At the HSE12 level, Mg2Sc2Cu3 [R-3m] shows a theoretical band gap of 0.00 eV.
According to optB88-vdW, Po1 S3 Sr4 [#221] has a theoretical band gap of 2.13 eV.
According to HSE06, the magnesium silver phosphide MgAg4P2 [#136] has a theoretical band gap of 0.00 eV.
At the HSE06 level, the gallium indium arsenide Ga5In3As8 [#156] shows a theoretical band gap of 0.62 eV.
According to B1WC, CdSnCl6 [R-3] has a theoretical band gap of 3.29 eV.
According to r2SCAN0, the potassium aluminum silicide KAlSi [#187] has a theoretical band gap of 1.27 eV.
At the AM05 level, the potassium thallium indium chloride K2TlInCl8 [#82] shows a theoretical band gap of 2.73 eV.
According to rev-vdW-DF2, bulk Janus 3R-MoSSe (external pressure of 6 GPa) has a theoretical band gap of 0.47 eV. Experiment gives MoSSe (P3m1) an optical gap of 1.78 eV (film, 1 layer, 0 K, photoluminescence of the neutral exciton).
According to r2SCAN-L, Ir3Si2Al [P4/mmm] has a theoretical band gap of 0.00 eV.
According to B3LYP, wolframite-type GaTaO4 [P2/c] (-1.2% biaxial strain in the (001) plane) has a theoretical band gap of 5.38 eV. Experiment gives unstrained GaTaO4 (P2/c) a band gap of 4.61 eV (powder, diffuse reflectance).
At the LDA level, Pb3Cd2S2Se3 [R3m] shows a theoretical band gap of 0.59 eV.
At the r²SCAN level, the indium gallium nitride In4GaN5 [#166] (constrained to the Sc4GaN5 lattice) shows a theoretical band gap of 1.39 eV. As measured, Ga0.2In0.8N (alloy, P63mc) has a band gap of 0.98 eV (film, 10 K, photoluminescence).
According to r2SCAN0, Al1 Ga3 O4 P4 Zn4 [#1] has a theoretical band gap of 3.02 eV.
According to PBEsol, Sn5S3Te2 [C2/m] has a theoretical band gap of 0.00 eV.
According to LDA, Mo2 S3 Se1 [#6] has a theoretical band gap of 0.00 eV. As measured, Mo2 S3 Se1 (alloy, P63/mmc) has an optical gap of 1.79 eV (1 layer, photoluminescence).
According to HSE06, C3 N6 Y2 [#12] (biaxially strained by +2.4% in the (001) plane, cell otherwise fixed) has a theoretical band gap of 3.66 eV.